Computed values

r2SCAN gives trigonal NaTlZrF6 (space group P-31c) a bandgap (r2SCAN, SOC not included) of 5.97 eV.

r2SCAN predicts that monoclinic LaBiS3 (space group P21/c) has a bandgap (r2SCAN, SOC not included) of 1.92 eV.

r2SCAN gives monoclinic InSb2S4I (space group C2/m) a bandgap (r2SCAN, SOC not included) of 1.05 eV.

r2SCAN predicts that monoclinic Li3TlRh2O6 (space group C2/m) has a bandgap (r2SCAN, SOC not included) of 1.74 eV.

r2SCAN predicts that orthorhombic Ba2BN2F (space group Pnma) has a bandgap (r2SCAN, SOC not included) of 2.97 eV.

r2SCAN predicts that orthorhombic BSF (space group Amm2) has a bandgap (r2SCAN, SOC not included) of 2.95 eV.

r2SCAN gives triclinic CaHf15O31 (space group P1) a bandgap (r2SCAN, SOC not included) of 4.04 eV.

r2SCAN gives triclinic C14H12Br4 (space group P-1) a bandgap (r2SCAN, SOC not included) of 2.52 eV.

r2SCAN gives monoclinic RbAuZrS3 (space group P21/m) a bandgap (r2SCAN, SOC not included) of 0.52 eV.

r2SCAN gives orthorhombic CuInSnSe4 (space group Imma) a bandgap (r2SCAN, SOC not included) of 0.16 eV. In the lab, CuInSnSe4 (tetragonal) shows a band gap of 0.71 eV.

r2SCAN gives trigonal NaCoZnH6 (space group P312) a bandgap (r2SCAN, SOC not included) of 1.89 eV.

r2SCAN predicts that tausonite (strontium titanium oxide) has a bandgap (r2SCAN, SOC not included) of 2.26 eV. Experimentally, it has a band gap of 3.2 eV (powder, photoelectrochemical photocurrent spectrum).

r2SCAN gives tetragonal Hf2TiPd4Sb4 (space group I-42m) a bandgap (r2SCAN, SOC not included) of 0.70 eV.

r2SCAN predicts that monoclinic YCuSnSe3 (space group P21/m) has a bandgap (r2SCAN, SOC not included) of 1.19 eV.

r2SCAN gives RbNaInF5 (space group C2/c) a bandgap (r2SCAN, SOC not included) of 5.88 eV.

r2SCAN gives monoclinic AgPdO2 (space group C2/m) a bandgap (r2SCAN, SOC not included) of 0.43 eV.

r2SCAN predicts that orthorhombic CaAg2GeSe4 (space group Pmn21) has a bandgap (r2SCAN, SOC not included) of 1.35 eV.

r2SCAN gives Rb2SeI2Br4 (space group I4/m) a bandgap (r2SCAN, SOC not included) of 1.40 eV.

r2SCAN predicts that monoclinic C9H15NO7 (space group P21) has a bandgap (r2SCAN, SOC not included) of 3.91 eV.

r2SCAN gives cubic Mg2Hg2SF6 (space group Fd-3m) a bandgap (r2SCAN, SOC not included) of 3.22 eV.

r2SCAN predicts that Ca5MgSe6 (space group C2/m) has a bandgap (r2SCAN, SOC not included) of 2.60 eV.

r2SCAN predicts that orthorhombic RbLaTeCl2 (space group Cmcm) has a bandgap (r2SCAN, SOC not included) of 1.60 eV.

r2SCAN predicts that Ba3AgSbO6 (space group R-3c) has a bandgap (r2SCAN, SOC not included) of 2.56 eV.

r2SCAN gives tetragonal Rb3Ca2F7 (space group I4/mmm) a bandgap (r2SCAN, SOC not included) of 6.96 eV.

r2SCAN gives monoclinic Rb3NaAu2P2 (space group Pm) a bandgap (r2SCAN, SOC not included) of 1.03 eV.

r2SCAN predicts that orthorhombic NaPbBr2Cl (space group Cmcm) has a bandgap (r2SCAN, SOC not included) of 3.72 eV.

r2SCAN gives orthorhombic C5H5ClN4 (space group Cmce) a bandgap (r2SCAN, SOC not included) of 2.97 eV.

r2SCAN predicts that KAs4O6I (space group P6/mmm) has a bandgap (r2SCAN, SOC not included) of 3.07 eV.

r2SCAN gives rhombohedral KYTeS (space group R3m) a bandgap (r2SCAN, SOC not included) of 1.60 eV.

r2SCAN gives tetragonal NH4KI2 (space group I41/amd) a bandgap (r2SCAN, SOC not included) of 4.29 eV.

r2SCAN gives tetragonal BaSrAg2S2F2 (space group P4mm) a bandgap (r2SCAN, SOC not included) of 1.77 eV.

r2SCAN predicts that monoclinic NaTlP2O6 (space group C2/c) has a bandgap (r2SCAN, SOC not included) of 4.64 eV.